LDA run on ordered Ge₀.₂₅Si₀.₇₅O₂ in Immm, orthorhombic finished: calculated widest band gap in the vicinity of the Fermi level = 3.804 eV, calculated E_gap (HOMO-LUMO) = 3.804 eV
PET-MAD-S 1.6 (machine-learned potential) run on copper germanium selenide in Cc, monoclinic, neutral copper-on-germanium antisite, vs. pure elements, 36 atoms/cell finished: formation enthalpy = 0.21 eV
r2SCAN run on Sc4PdPt3Sb4 in P-43m finished: atomic volume = 21.3 Å³/atom
MACE-MPA-0 (machine-learned potential) run on MnFe2 in P-3m1 finished: atomic volume = 11.3 Å³/atom
HSE06+D3(BJ) run on ordered Ga₀.₂₅Al₀.₇₅N in P3m1, trigonal, carbon substituting for nitrogen (site 4 of 4), doped with 6.25% carbon and biaxially strained by +3% in the (0001) plane (remark: doubtful) finished: calculated widest band gap in the vicinity of the Fermi level = 2.454 eV, total magnetization of the cell = 1 μB, highest spin moment of any atom = 0.317 μB [experiment: Ga0.25Al0.75N (alloy, wurtzite, P63mc): band gap 5.25 eV (film, 300 K, deep-UV photoluminescence)]
HSE06@PBE run on Ge₂SbAlS₅ in P3m1, trigonal (remark: doubtful: the step to a band edge, which was taken from another method's bands, may not hold here) finished: calculated smallest valence-to-conduction band gap at the same k-point = 0.993 eV
r2SCANh run on thorium germanate in I4₁/amd, tetragonal finished: calculated band gap = 5.59 eV
r2SCAN run on Y₃Ru in Pnma, orthorhombic, (010) face, t_film = 9.1 Å (remark: doubtful: it includes the strain energy of another functional's geometry) finished: surface formation energy = 1.04 J/m^2
MACE-MPA-0 (machine-learned potential) run on SnSi₅C₆ in P31m, trigonal, germanium substituting for silicon (site 2 of 2), 1/15 substitution finished: ΔE_sub = 1.21 eV
PBE run on hexagonal lanthanum chloride in P6₃/m, hexagonal, (0001) face, t_film = 8.8 Å finished: surface formation energy = 0.27 J/m^2
BKS (force field) run on stishovite (silica) in P4₂/mnm, tetragonal, (110) face, t_film = 12.0 Å finished: surface formation energy = 2.92 J/m^2 [experiment: SiO2 (phase not stated): mean surface energy 0.307 J/m² (silica)]
PBE run on CoAl₃ in P4/mmm, tetragonal, (110) face, t_film = 3.9 Å finished: vacuum work function = 4.45 eV
SevenNet-0 (machine-learned potential) run on ordered CuIn₀.₅Al₀.₅O₂ in R3̄m, rhombohedral finished: elastic tensor component C44 = 17.03 GPa, Poisson's ratio from the Hill-averaged bulk and shear moduli = 0.376, isotropic aggregate VP = 5.759 km/s, transverse sound velocity vt of the polycrystalline aggregate = 2.567 km/s, ΘD (elastic) = 375.1 K
PBE run on NiFe, (101) film, about 10 Å thick, with Pt for the outermost Fe finished: vacuum work function = 5.23 eV
PBEsol run on ordered In₀.₄Ga₀.₆As₀.₈Sb₀.₂ in R3m, rhombohedral, (112̄0) face, t_film = 8.4 Å finished: electron affinity (EA) = 3.96 eV
PBE run on MnNbAs₂ in P3̄m1, trigonal, (101̄0) face, t_film = 12.4 Å finished: surface formation energy = 1.04 J/m^2
PBEsol run on Ti2N2O in Cmc21, (010) surface, 6.0 Å film finished: E_vac − E_VBM = 4.83 eV
HSE03 run on Sc2GaAlN4 in I-4, Pb substituting for Sc (site 2 of 2), 25% Pb finished: calculated widest band gap in the vicinity of the Fermi level = 1.842 eV, calculated E_gap (HOMO-LUMO) = 0.000 eV
vdW-DF2 run on gray As in R-3m, (11-20) surface, 13.3 Å film (remark: doubtful: it includes the strain energy of another functional's geometry) finished: surface formation energy = 0.60 J/m^2
r2SCAN run on antifluorite rubidium telluride in Fm3̄m, cubic, phosphorus substituting for tellurium, 1/8 substitution finished: total magnetization of the cell = 1.001 μB, highest spin moment of any atom = 0.346 μB
HSE06 run on CdBe₄Se₅ in I4̄m2, tetragonal finished: calculated smallest valence-to-conduction band gap at the same k-point = 3.274 eV
r2SCAN run on TaNbO₅ in Pm, monoclinic, neutral oxygen vacancy defect (next to 1 Nb and 1 Ta), biaxial ε∥ = +2.4%, (001) plane in the ordered lattice's basis, cell size 28 atoms, μi at pure-element values finished: formation enthalpy = 6.09 eV
r2SCAN run on Ta₃Al₅ in P4/mmm, tetragonal finished: density of electronic states g(E) within roughly 0.4 eV on either side of the Fermi level = 0.390 states/eV per atom
HSE06@PBE run on Al₂In₂BP₅ in Cm, monoclinic finished: calculated band gap = 1.55 eV